Q: What does PET-OMAD-S+D3(BJ) (machine-learned potential) give for Ga₂InS₃ (C2/m)?
A: The volume is 21.3 Å³ per atom.

Task: estimate the DFT (PBEsol) result for NiHfSi₃ (P2/m) (+0.8% biaxial strain parallel to (100)).
Answer: volume 14.7 Å³ per atom

Task: estimate the HSE06+D3 result for SiSeS (Pbcm) (Pbcm atomic arrangement with 33% mixed pairs).
Answer: volume 28.0 Å³ per atom

Task: estimate the AM05 result for NiTa₃ (Pm-3n).
Answer: volume 15.9 Å³ per atom

Q: What does CHGNet 0.3.0 (machine-learned potential) give for HfTiSiGe (P21/m) (+0.8% biaxial strain in the (001) plane)?
A: The volume is 16.8 Å³ per atom.

Q: What does PET-OMat-S (machine-learned potential) give for α-CTa2 (P-3m1) (at 5 GPa)?
A: The volume is 13.7 Å³ per atom.
Measurements on CTa2 (P-3m1) at ambient pressure find a volume of 13.77 Å³/atom (293 K, diffraction).

Task: estimate the SevenNet-l3i5 (machine-learned potential) result for Al₃TiZr₄ (Fmmm).
Answer: volume 19.6 Å³ per atom

Task: estimate the BEEF-vdW result for InCu₆Pt (P-6m2) (under an applied pressure of 7.5 GPa).
Answer: volume 13.2 Å³ per atom